Computed values

## YAsSe$_4$ in P$\bar{1}$, external pressure of 0.5 GPa
HSE06+D3(BJ) results
minimum optical phonon frequency ω$_{min}$ at the Γ point (imaginary modes negative): 55.78 cm⁻¹

## SrCdAgSn2 in I-4m2
PBEsol+D3(BJ) results
ΔH$_f$: -0.42 eV atom⁻¹

## CrWCu$_2$Al$_2$ in P4mm
BEEF-vdW results
computed VBM–CBM gap: 0.00 eV

## ordered Ga$_{0.5}$Al$_{0.5}$P in I$\bar{4}$2d
PBEsol+D3(BJ) results
atomic volume: 20.1 Å³ per atom

## Ta$_3$VPt$_4$Al$_4$ in P$\bar{4}$3m
r2SCAN results
ΔH$_f$: -0.73 eV atom⁻¹

## BaHOCl in P6$_3$mc
MACE-MPA-0 (machine-learned potential) results
atomic volume: 23.2 Å³ per atom

## GaSe in C2/m
LDA results
atomic volume: 23.3 Å³ per atom
lab value: GaSe (P63/mmc): volume = 24.24 Å³/atom (diffraction)

## SrOBr in C2/m, external pressure of 6 GPa
HSE06+D3 results
remark: without LO-TO splitting
ω$_{max}$(Γ): 904 cm⁻¹

## MgInBr2Cl in P4/mmm, +3% uniaxial strain along [110]
LDA results
minimum optical phonon frequency ω$_{min}$ at the Γ point (imaginary modes negative): -39.57 cm⁻¹

## ordered Cd$_{0.6}$Zn$_{0.4}$Se$_{0.4}$Te$_{0.6}$ in R3m
PBEsol results
stiffness matrix element C44: 14.81 GPa
Hill-averaged Poisson ratio: 0.339
v$_L$ (polycrystal): 3.502 km/s
transverse acoustic velocity v$_T$ in polycrystalline form: 1.729 km/s
Debye temperature from elastic wave velocities: 187.6 K

## WNbO$_4$ in Imm2
PBEsol results
atomic volume: 16.5 Å³ per atom

## Li$_3$NbSe$_2$Te$_2$ in Cmm2
r2SCAN results
remark: without LO-TO splitting
ω$_{max}$(Γ): 395 cm⁻¹

## Mg$_4$RhAg in P4/mmm, external pressure of 4.5 GPa
PET-OMAD-S (machine-learned potential) results
remark: without LO-TO splitting
ω$_{max}$(Γ): 360 cm⁻¹

## ordered VMo$_{0.75}$W$_{0.25}$ in Fmmm
PBEsol results
computed VBM–CBM gap: 0.00 eV

## Sr4BeCdP2As2 in Pm, No. 6
PBEsol results
minimum optical phonon frequency ω$_{min}$ at the Γ point (imaginary modes negative): 45.28 cm⁻¹

## TiMo$_2$Sb in Ama2
r2SCAN results
average DOS within approximately ±0.2 eV of the Fermi level: 0.518 states/eV per atom

## HfTiZnIn in P4mm, (001) in-plane biaxial strain of +1.2%
rev-vdW-DF2 results
computed VBM–CBM gap: 0.00 eV

## Cs$_4$TlI$_4$Cl in I4
r2SCAN+SOC results
ΔH$_f$: -1.73 eV atom⁻¹

## Hf$_3$SnO$_8$ in P2
r2SCAN results
a-axis lattice constant: 4.883 Å
unit-cell parameter b: 5.728 Å
c: 5.217 Å
calculated density: 8.902 g cm⁻³
⟨d$_{NN}$⟩: 2.035 Å
β angle of the conventional unit cell: 90.50 degrees

## Ca2P2O7 in C2/m
AM05 results
CBM effective mass: 0.50 mₑ

## SrRh2B2N in I4/mmm
PBEsol results
remark: without LO-TO splitting
ω$_{max}$(Γ): 1190 cm⁻¹

## SiSe$_2$F$_5$ in C2/m
LDA results
remark: doubtful: it includes the strain energy of another functional's geometry
ΔH$_f$: -2.31 eV atom⁻¹

## ordered In$_{0.5}$Al$_{0.5}$P$_{0.25}$Sb$_{0.75}$ in R3m
r2SCAN results
atomic volume: 29.8 Å³ per atom

## TiTaIr2 in Pm
r2SCAN results
average DOS within approximately ±0.2 eV of the Fermi level: 0.610 states/eV per atom
mean magnitude of the group velocity on the Fermi surface: 3.726 10⁵ m/s
polarization-averaged intraband plasma energy: 4.235 eV
⟨ρλ⟩ (orientational average): 13.05 10⁻¹⁶ Ω m²